Simulation summary

[PBE+D3] D022 TaPd3 (I4/mmm, No. 139): average volume per atom = 15 Å^3/atom; vs measured: volume 15.01 Å³/atom (diffraction)
[vdW-DF3-opt2] Hf2SnC MAX phase: E_form = -0.8 eV/atom
[r²SCAN with independent particles and HSE06's gap, at long wavelengths] zinc selenide ZnSe, structure from r2SCAN relaxation: real part of the refractive index = 2.46, optical anisotropy Δn = 0.000; vs measured: refractive index 2.4 (at 2500 nm)
[DD-r²SCANH with spin-orbit coupling] Na2CdGe2S6 (Cc, No. 9), structure from r2SCAN relaxation: theoretical min. direct gap = 4.25 eV
[OFR2] oldhamite (CaS): average volume per atom = 22 Å^3/atom; vs measured: volume 23.03 Å³/atom (diffraction)
[vdW-DF3-opt2] sigma-Ta2Al (P42/mnm): cell length a = 9.881 Å, c-axis length = 5.184 Å; vs measured: a = 9.828, c = 5.232 Å (Nb2Al type)
[r²SCAN+rVV10] potassium vanadium oxide KV4O10 (Cmcm, No. 63): average volume per atom = 13 Å^3/atom; vs measured: volume 13.26 Å³/atom (diffraction)
[G0W0@PBE] δ-Y2S3, structure from r2SCAN relaxation: theoretical min. direct gap = 2.73 eV; vs measured: band gap 2.58 eV (monoclinic)
[revPBE+D3] CuCrO2 (R-3m): E_form = -1.3 eV/atom; vs measured: formation enthalpy -670.8 kJ/mol, or -1.738 eV/atom (delafossite 3R, powder, 298 K, third-law analysis of literature emf data with measured heat capacity)
[r²SCAN0] perovskite BaZrS3 (Pnma, No. 62): theoretical min. direct gap = 2.69 eV; vs measured: band gap 1.78 eV (powder, diffuse reflectance)
[PBE0] Ce-Ir compound CeIr2 (Fd-3m, No. 227): Ce spin magnetic moment m_s = 1.01 μ_B
[evGW0] rubidium gold iodide RbAuI3 (C2/m, No. 12), after r2SCAN+rVV10 structural relaxation: theoretical E_g = 1.3 eV; vs measured: band gap 1.11 eV (distorted double perovskite, monoclinic, powder absorption spectroscopy)
[BLYP] half-Heusler YNiSb: cell length a = 6.473 Å; vs measured: a = 6.312 Å (diffraction)
[r²SCAN+D4] magnesium chromium oxide MgCr2O4 (Cmcm, No. 63): Cr spin magnetic moment m_s = 2.33 μ_B; vs measured: MgCr2O4 (phase not stated): ordered moment 2.63 μB (for Cr, 4.2 K)
[PBE] rock-salt BaSe (remark: of the electrons alone, at long wavelengths): real part of the refractive index = 2.29, optical anisotropy Δn = 0.000; vs measured: refractive index 2.268 (B1, at 589 nm)
[r²SCAN+rVV10] rock-salt LaN (Fm-3m): theoretical min. direct gap = 0.12 eV